Simulation summary

formula  symmetry  system  method  remark  result  experiment
Li9BiSb2  Immm  +0.75% biaxial strain in the (001) plane  GW (G₀W₀@r²SCAN)  -  calculated minimum direct band gap 1.318 eV  -
ScNiTiSi2  C2/m  -  vdW-DF2  doubtful: it includes the strain energy of another functional's geometry  heat of formation -0.59 eV atom⁻¹  -
C10H6Ga2F4N4  C2/m  -1.5% uniaxial strain along [001]  r²SCAN+D3(BJ)  -  a-axis lattice constant 10.71 angstrom; b lattice parameter 9.345 angstrom; unit-cell parameter c 6.132 angstrom; crystal density 2.170 g/cc; mean nearest-neighbour distance 1.308 angstrom; minimum first-shell distance around F 1.761 angstrom  -
HfTiVTe<sub>6</sub>  No. 156  (0001) biaxial strain, ε = -1.6%  r²SCAN+D3(BJ)  -  strain component in the direction normal to (0001) 1.342 %  -
Pd<sub>2</sub>In<sub>3</sub>  No. 164  (0001) biaxial strain, ε = -1.2%  r2SCAN meta-GGA  -  calculated bandgap energy 0.00 eV  -
calcite-type FeBO3  R-3c  -  TPSS  -  hole eff. mass (directional harmonic avg.) 0.929 m₀; highest spin magnetic moment among all atomic sites 3.926 μ_B  ordered moment = 4.7 μB (for Fe, at 77 K)
MoReSe<sub>4</sub>  No. 187  -  LAK  doubtful: it includes the strain energy of another functional's geometry  heat of formation -0.35 eV atom⁻¹  -
Cd<sub>4</sub>SnSe<sub>5</sub>  No. 82  -  DFT (PBEsol)  -  heat of formation -0.45 eV atom⁻¹  -
C3H12GaN  R3m  -  r²SCAN+D3(BJ)  -  average volume per atom 9.2 A^3/atom  volume = 9.78 Å³/atom (150 K, diffraction)
CuV<sub>2</sub>O<sub>6</sub>  No. 2  (001) biaxial strain, ε = -1.6%  DFT (PBEsol)  -  highest spin magnetic moment among all atomic sites 0.562 μ_B; energy difference ΔE with respect to the unstrained lattice 2.357 meV per atom; mean in-plane stress σ<sub>∥</sub> (positive = tensile) -1.796 GPa  unstrained CuV2O6 (triclinic, P-1): ordered moment = 0.7 μB (for Cu, 0 K, powder neutron diffraction with NMR extrapolation)
Zn<sub>5</sub>S<sub>3</sub>Se<sub>2</sub>  No. 8  -  rSCAN  -  calculated bandgap energy 2.23 eV  -
AsF<sub>3</sub>  No. 173  under 4 GPa  vdW-DF-cx  -  calculated minimum direct band gap 5.666 eV  -
VNi<sub>2</sub>Si<sub>3</sub>  No. 122  -  DFT (PBEsol)  -  electronic density of states near the Fermi level (within about 0.4 eV) 0.622 states/eV per atom; spin polarization near the Fermi level 28.68 %; highest spin magnetic moment among all atomic sites 0.547 μ_B; ΔE relative to the P-4m2 configuration 1.340 meV per atom  -
SrAuSn<sub>2</sub>Ge  No. 107  -  DFT (PBEsol)  -  heat of formation -0.48 eV atom⁻¹  -
Ca2Sb2O7  P21  -  DFT-LDA  doubtful: it includes the strain energy of another functional's geometry  heat of formation -2.36 eV atom⁻¹  -
PdNi<sub>4</sub>Cu<sub>4</sub>In<sub>3</sub>  No. 156  -  HSE06 hybrid DFT  -  electronic density of states near the Fermi level (within about 0.4 eV) 0.343 states/eV per atom  -
TiNb<sub>6</sub>In  No. 38  -  DFT (PBEsol)  -  electronic density of states near the Fermi level (within about 0.2 eV) 0.925 states/eV per atom  -
La<sub>2</sub>Co<sub>17</sub>  No. 166  -  HSE12s  -  calculated bandgap energy 0.00 eV  -
Li2RaPbSe4  I-42m, No. 121  -  sX-LDA  -  m<sub>e</sub>* 0.39 m₀  -
Ti<sub>3</sub>WRu<sub>3</sub>Co  No. 99  -  TM  doubtful: it includes the strain energy of another functional's geometry  heat of formation -0.46 eV atom⁻¹  -
Sc<sub>3</sub>VC<sub>2</sub>P<sub>2</sub>  No. 164  -  r²SCAN+SOC  doubtful: it includes the strain energy of another functional's geometry  heat of formation -0.94 eV atom⁻¹  -
Pb<sub>3</sub>In<sub>2</sub>O<sub>5</sub>Se  No. 123  -  DFT (PBEsol)  -  crystal density 8.959 g/cc; mean nearest-neighbour distance 2.364 angstrom; a-axis lattice constant 4.166 angstrom; unit-cell parameter c 10.79 angstrom; average distance from the Pb site to the atoms in its nearest-neighbour shell 2.856 angstrom  -
WNi<sub>7</sub>  No. 187  uniaxially strained by -3% along [1-100]  r2SCAN meta-GGA  -  avg. transverse strain ε<sub>T</sub> 1.013 %  -
Lu<sub>2</sub>CN<sub>2</sub>O<sub>2</sub>  No. 194  at the lattice parameters of In<sub>2</sub>CN<sub>2</sub>O<sub>2</sub>  r2SCAN meta-GGA  -  hole eff. mass (directional harmonic avg.) 2.079 m₀; G<sub>VRH</sub> 30.78 GPa; aggregate Young's modulus Y (VRH) 87.14 GPa; elastic stiffness c11 248.8 GPa; elastic stiffness c12 135.7 GPa  -
HfGe<sub>2</sub>  No. 191  -  WC  doubtful: it includes the strain energy of another functional's geometry  heat of formation -0.02 eV atom⁻¹  -
Mg<sub>2</sub>AgAlTe<sub>4</sub>  No. 121  -  HSE06 hybrid DFT  -  calculated bandgap energy 2.63 eV  -
LaMnGe  P4/nmm  +1% uniaxial strain along [001]  HSE06 hybrid DFT  -  net magnetization 1.27 μB per atom  -
Mg<sub>2</sub>CdBr<sub>6</sub>  No. 12  -  r²SCAN+D3(BJ)  doubtful  hole eff. mass (directional harmonic avg.) 2.544 m₀  -
CsRbBa<sub>2</sub>P<sub>2</sub>  No. 115  -  r2SCAN meta-GGA  -  m<sub>e</sub>* 0.30 m₀  -
ScB<sub>3</sub>N<sub>4</sub>  No. 8  -  HLE17  -  calculated bandgap energy 0.53 eV  -
CsCl-type PuSe  -  -  DFT (PBEsol)  -  net magnetization 2.97 μB per atom  -
Rb2PdSSe  Cm  -  r2SCAN meta-GGA  -  heat of formation -1.05 eV atom⁻¹  -